{"compound": "Al2Ta4CN (11-20) surface", "space_group": "P-3m1", "system": "4.5 Å film", "method": "hybrid DFT (HSE06)", "computed bandgap [eV]": 0.0}
{"compound": "PbMgF6 (11-20) surface", "space_group": "R-3", "system": "10.6 Å film", "method": "HSE12", "computed bandgap [eV]": 5.3}
{"compound": "AlHf2Si2 (100) surface", "space_group": "Immm", "system": "5.7 Å film", "method": "hybrid DFT (HSE06)", "computed bandgap [eV]": 0.0}
{"compound": "CuAgCs2Br6 (100) surface", "space_group": "I4/mmm", "system": "14.8 Å film", "method": "HISS+SOC", "computed bandgap [eV]": 1.2}
{"compound": "Ga5CoIr6 (001) surface", "space_group": "Immm", "system": "12.7 Å film", "method": "hybrid DFT (HSE06)", "computed bandgap [eV]": 0.0}
{"compound": "ordered Cd0.5Zn0.5Se", "space_group": "R3m", "method": "SOGGA", "computed bandgap [eV]": 0.6, "lab value": "Cd0.5Zn0.5Se (alloy, F-43m): band gap = 2.1 eV (experimental value quoted from Adachi's 2009 compilation)"}
{"compound": "AlRu3Ta2 (101) surface", "space_group": "P4/mmm", "system": "11.8 Å film", "method": "DFT-PBEsol", "computed bandgap [eV]": 0.0}
{"compound": "BiMoF6", "space_group": "R-3", "method": "WC", "computed bandgap [eV]": 1.4}
{"compound": "CuZnBi", "space_group": "Cmcm", "system": "sheet, 1 layer", "method": "HSE03", "computed bandgap [eV]": 0.0}
{"compound": "TiCs2ClBr5", "space_group": "I4mm", "method": "DFT (r2SCAN)", "computed bandgap [eV]": 1.8}
{"compound": "ordered PbS0.5Se0.5", "space_group": "I41/amd", "method": "optB88-vdW", "computed bandgap [eV]": 0.5, "lab value": "PbS0.5Se0.5 (alloy, Fm-3m): band gap = 0.33 eV (300 K)"}
{"compound": "TiFeP", "space_group": "P-62m", "system": "(10-10) surface, 10.2 Å film", "method": "PBEsol+DMFT", "computed bandgap [eV]": 0.0}